Computed values

[GGA-PBE] Al4PAs3 (Amm2): energy relative to the Cm order with 42% unlike pairs = 1.623 meV/atom
[revPBE+D3(BJ)] BaSr3Si4N8 (Cm), +3% biaxial strain in the (001) plane, other dimensions held: mean electron effective mass = 0.40 m_e
[GGA-PBEsol] TaNbMoP3 (Amm2), -2% uniaxial strain along [100]: volume = 15.0 Å³/atom
[r²SCAN] orthorhombic LaTaO4, +1.5% shear strain between [100] and [010]: energy relative to the unstrained cell = 0.520 meV/atom, shear stress = 0.871 GPa
[GGA-PBEsol] AgSeVO5 (Pbcm), +1.5% biaxial strain in the (100) plane (remark: doubtful): mean electron effective mass = 0.82 m_e
[PET-MAD-S 1.6 (machine-learned potential)] In2GaAs3 (P63mc), +1% biaxial strain in the (0001) plane, other dimensions held: energy relative to the unstrained cell = 2.291 meV/atom, mean in-plane stress, positive in tension = 1.339 GPa
[GGA-PBE] AgBiO2 (R-3m), +1% biaxial strain in the (0001) plane: hole mass (harmonic mean over directions) = 1.541 m_e
[r²SCAN] Zn2SeTe (P3m1), -2.4% uniaxial strain along [0001]: lattice constant a = 4.185 Å, lattice constant c = 20.02 Å, density = 5.536 g/cm³, mean distance to the nearest neighbour = 2.499 Å, shortest distance from Se to its first shell of neighbours = 2.431 Å, longest distance from Se to its first shell of neighbours = 2.514 Å
[TPSS] Cs2SnI6 (Fm-3m), -2.25% uniaxial strain along [111] (remark: doubtful): hole mass (harmonic mean over directions) = 0.985 m_e
[PBEsol0] AlInGa2O6 (R3): theoretical band gap = 5.07 eV
[SevenNet-0 (machine-learned potential)] m-ZrO2: volume = 12.2 Å³/atom; vs measured: volume = 11.72 Å³/atom (diffraction)
[GGA-PBEsol] half-Heusler LiMgP (F-43m), +1% uniaxial strain along [110], other dimensions held: static dielectric constant = 11.7
[GGA-PBEsol] Ca2ZrPtO6 (C2/m), on the lattice of Ca2TiPtO6: mean distance to the nearest neighbour = 2.066 Å, mean distance from the Zr site to its 6 nearest neighbours = 2.064 Å
[MACE-MPA-0 (machine-learned potential)] NiCu2Be (P4/mmm): shear modulus (Hill average) = 67.02 GPa, Young's modulus (Hill average) = 176.3 GPa, elastic constant C11 = 206.7 GPa, elastic constant C12 = 156.3 GPa, elastic constant C13 = 126.5 GPa, elastic constant C33 = 204.2 GPa
[GGA-PBE] Mo6NiRh (Pm-3), -1% biaxial strain in the (110) plane: volume = 14.9 Å³/atom
[GGA-PBEsol] TiSi2O6 (C2), +0.5% biaxial strain in the (100) plane: static dielectric constant = 5.5